When ZrS2 (P-3m1) is calculated with vdW-DF-C09, the mean atomic volume is 21.7 A^3/atom. When PtAgCu2 (P2/m) (+1% biaxial strain in the (001) plane) is calculated with PBEsol, the lattice parameter along the a axis is 4.548 Å, the b-axis length is 2.792 Å, the unit-cell parameter c is 4.704 Å, the ρ_calc is 12.76 g cm⁻³, the mean nearest-neighbour (NN) spacing is 2.641 Å and the shortest Pt–neighbor distance in the first coordination shell is 2.641 Å. We ran LDA on hexagonal NbTiAlC (P-6m2, hexagonal) (remark: doubtful: it includes the strain energy of another functional's geometry) and found that its total-energy difference E − E(ordered P-3m1) is -23.92 meV atom⁻¹. We ran r2SCAN on orthorhombic Pb2HfTiO6 (Pmm2, orthorhombic) (remark: without LO-TO splitting) and found that its highest Γ-point phonon frequency is 729 cm-1. When CdI2-type SnSe2 (+3% biaxial strain parallel to (0001)) is calculated with rev-vdW-DF2, the mean atomic volume is 27.2 A^3/atom. When unstrained SnSe2 (P-3m1) is measured, the volume is 25.74 Å³/atom (diffraction). We ran PW91 on orthorhombic WPtO4 (Cmmm, orthorhombic) and found that its theoretical energy gap is 0.00 eV. We ran HSE06@PBE on trigonal Cd6Te5Se (P31m, trigonal) and found that its theoretical E_g^dir is 1.213 eV. When Hf2ZrNbO8 (Pmm2) is calculated with r2SCAN (remark: doubtful), the DOS within ~0.4 eV of E_F is 0.255 states/eV per atom. We ran MACE-MPA-0 (machine-learned potential) on tetragonal BaNi2GaSi (I4mm, tetragonal) and found that its lowest optical phonon frequency at Γ (imaginary shown as negative) is 44.49 cm-1. We ran revTPSS on trigonal Mo2SeTe3 (P3m1, trigonal) (-1.5% biaxial strain parallel to (0001)) and found that its theoretical E_g^dir is 0.997 eV. When rhombohedral InGaN2 (R3m, rhombohedral) is calculated with PET-OMAD-S (machine-learned potential), the mean atomic volume is 13.4 A^3/atom. When monoclinic GeSi2O6 (C2, monoclinic) is calculated with PBE0@PBE, the theoretical E_g^dir is 7.652 eV. We ran PBE+D3(BJ) on InBNAs (P-6m2) and found that its formation energy from the elements is 0.51 eV per atom. When double perovskite Ba2YNbO6 (+1% biaxial strain parallel to (111)) is calculated with rev-vdW-DF2, the mean atomic volume is 15.6 A^3/atom. In experiments on unstrained Ba2YNbO6 (Fm-3m), the volume is 14.99 Å³/atom (diffraction). When hexagonal HfZrMo2N4 (P-6m2, hexagonal) (+1% biaxial strain parallel to (0001)) is calculated with PBE, the lattice parameter along the a axis is 2.994 Å, the unit-cell parameter c is 23.27 Å, the ρ_calc is 9.515 g cm⁻³, the mean nearest-neighbour (NN) spacing is 2.220 Å, the shortest Hf–neighbor distance in the first coordination shell is 2.321 Å and the longest Hf–neighbour distance in the first coordination sphere is 2.322 Å. When In3AlNSb3 (Pmm2) is calculated with PET-OMAD-S (machine-learned potential), the lowest optical phonon frequency at Γ (imaginary shown as negative) is 33.62 cm-1. We ran LDA+SOC on hexagonal InSn2N (P6_3/mmc, hexagonal) and found that its theoretical energy gap is 0.00 eV. We ran PBEsol on tetragonal SnSiS4 (I-4, tetragonal) and found that its directional harmonic mean hole mass ⟨1/m_h*⟩⁻¹ is 0.766 m_e, its Voigt–Reuss–Hill shear modulus is 12.18 GPa, its Young's modulus (Voigt–Reuss–Hill average) is 30.14 GPa, its single-crystal elastic constant C11 is 36.08 GPa and its single-crystal elastic constant C12 is -0.38 GPa. We ran HSE06+D3(BJ) on Zn2AsI (R3m) and found that its theoretical energy gap is 1.18 eV. When Al3BN4 (P3m1) is calculated with HSE06@PBE, the theoretical E_g^dir is 5.454 eV. When tetragonal Ba2Ti2Fe2As4O (I4/mmm, tetragonal) (+4.5% [001]/[110] shear strain) is calculated with PBEsol, the DOS within ~0.4 eV of E_F is 0.658 states/eV per atom, the strain energy is 5.492 meV atom⁻¹ and the shear stress component is 2.046 GPa. We ran LAK on AuCu3-type ScGa3 and found that its DOS within ~0.2 eV of E_F is 0.378 states/eV per atom. We ran MACE-MPA-0 (machine-learned potential) on rhombohedral K4NaCl5 (R-3m, rhombohedral) (-1.2% biaxial strain parallel to (0001)) and found that its mean atomic volume is 30.3 A^3/atom. We ran SevenNet-l3i5 (machine-learned potential) on orthorhombic ZnSnPSb (I2_12_12_1, orthorhombic) and found that its mean atomic volume is 27.7 A^3/atom. When trigonal IrCoNiAl3 (P3m1, trigonal) is calculated with vdW-DF-cx, the mean atomic volume is 12.4 A^3/atom. When orthorhombic GdAgSiO4 (Pnma, orthorhombic) is calculated with PBE+U, the lattice parameter along the a axis is 11.50 Å, the b-axis length is 6.568 Å and the unit-cell parameter c is 5.355 Å. We ran PBE+D3(BJ) on trigonal AuSbPBr (P3m1, trigonal) (pressure: 2 GPa) (remark: doubtful) and found that its shortest Au–neighbor distance in the first coordination shell is 2.205 Å. When orthorhombic PtNiGeSi (Pmn2_1, orthorhombic) is calculated with r2SCAN, the electronic density of states at the Fermi level N(E_F) is 0.285 states/eV per atom. When cubic Tl2TeCl6 (Fm-3m, cubic) (-1% uniaxial deformation along [001]) is calculated with GLLB-SC, the theoretical energy gap is 3.40 eV. We ran LAK on tetragonal MnCoNi6 (P4/mmm, tetragonal) (+1.6% biaxial strain parallel to (001)) (remark: doubtful: it includes the strain energy of another functional's geometry) and found that its strain energy is -10.55 meV atom⁻¹. We ran r2SCAN on 1T-PdTe2 (+2.4% biaxial strain parallel to (0001)) and found that its theoretical energy gap is 0.00 eV. In experiments on unstrained PdTe2 (P-3m1), the band gap is 0 eV (a metal, no gap). When MnFe2Co (C2/m) is calculated with LDA, the DOS within ~0.2 eV of E_F is 1.006 states/eV per atom, the spin polarization near the Fermi level is 38.87 % and the largest local magnetic moment (spin contribution) is 2.576 μB.